We ran rSCAN on the (100) surface of ZrO2 (P42/nmc) (9.0 Å film) and found that its ionization potential is 5.39 eV.
We ran rev-vdW-DF2 on neutral antisite Mo on the Te sublattice in ordered W₀.₅Mo₀.₅SeTe (#187) (supercell size: 24 atoms, reference: pure elements) and found that its formation enthalpy is 3.90 eV.
We ran GFN1-xTB (tight binding) on a Nb-on-W substitution (site 1 of 2) in W₂MoReS₈ (#25) (sublattice concentration 1/4) (remark: doubtful: it relaxed to a cell whose proportions differ from the given one's by over 8%) and found that its electronic DOS in a window of about ±0.4 eV centered on the Fermi energy is 0.159 states/eV per atom.
When In2Ga2SbAsBi2 (R3m) is calculated with r2SCAN meta-GGA, the ΔEf is -0.10 eV/atom.
When neutral antisite Te on the W sublattice (next to 2 Mo and 6 Te) in ordered W₀.₅Mo₀.₅Se₀.₂₅Te₁.₇₅ (#6) (supercell size: 24 atoms, reference: pure elements) is calculated with rev-vdW-DF2 (remark: doubtful: it includes the strain energy of another functional's geometry), the formation enthalpy is 2.65 eV.
We ran WC on a slab model of the (001) surface of CoPtNi (thickness ≈ 13 Å, indexed as {0001} in the underlying hexagonal cell, Al substituted for the outermost Pt) and found that its electronic DOS in a window of about ±0.2 eV centered on the Fermi energy is 1.155 states/eV per atom, its spin polarisation of the electronic states near the Fermi level is -53.42 % and its maximum atom-resolved spin moment is 1.754 μ_B.
We ran GFN1-xTB (tight binding) on a N-on-C substitution (site 6 of 6) in MoSi₅C₆ (#8) (sublattice concentration 1/18) and found that its electronic DOS in a window of about ±0.4 eV centered on the Fermi energy is 0.186 states/eV per atom.
When neutral antisite P on the Ga sublattice (site 2 of 6) in ordered Ga₀.₇₅Al₀.₂₅P₀.₈₇₅As₀.₁₂₅ (#156) (supercell of 48 atoms) is calculated with r2SCAN meta-GGA, the average nearest-neighbor outward relaxation at the defect site is 0.047 Å and the greatest distance moved by any host atom is 0.051 Å.
When a neutral vacant Se site (next to 3 Nb) in NbMoS₂Se₂ (#156) (supercell of 24 atoms) is calculated with optB88-vdW (remark: doubtful), the electronic DOS in a window of about ±0.4 eV centered on the Fermi energy is 0.234 states/eV per atom.
We ran DFT (PBE) on a neutral vacant Mg site in ordered Mg₀.₂Zn₀.₈O (#166) (supercell of 40 atoms) (remark: doubtful) and found that its computed largest energy gap near the Fermi level is 1.151 eV. In the lab, Mg0.2Zn0.8O (wurtzite, P63mc) shows a band gap of 3.58 eV (film, 300 K, UV-Vis transmittance and reflectance).
We ran PBE+rVV10L on the HfSnO₄ (0 0 1) surface (#13) (film 7.9 angstroms in thickness) (remark: doubtful: it includes the strain energy of another functional's geometry) and found that its surface energy per unit area is 1.37 J/m^2.
We ran DFT (PBEsol) on the Ga₂AlP₃ (112̄0) surface (#156) (film 3.9 angstroms in thickness) and found that its ionization potential is 5.73 eV.
We ran PBE+U on a vanadium-on-Ti substitution in anatase TiO₂ (biaxial ε∥ = +0.75% on (001), 25% V) (remark: doubtful) and found that its computed largest energy gap near the Fermi level is 1.752 eV. In the lab, undoped TiO2 (anatase, I41/amd) shows a band gap of 3.2 eV.
When HfVO₄ (#4) is calculated with PET-OMat-S+D3(BJ) (machine-learned potential) (remark: without LO-TO splitting), the highest Γ-point phonon frequency is 749 cm⁻¹.
We ran DFT (PBE) on CoCu (C2/m) and found that its magnetic moment per atom is 0.79 μB per atom.
We ran DFT (PBE) on an Au-on-Mg substitution (site 2 of 3) in LiMg₆GaO₈ (#123) (sublattice concentration 1/12) and found that its cell parameter a is 4.323 Å, its c-axis length is 8.463 Å, its avg. dopant–NN distance (6 neighbors) is 2.278 Å and its volume change per atom is 3.997 %.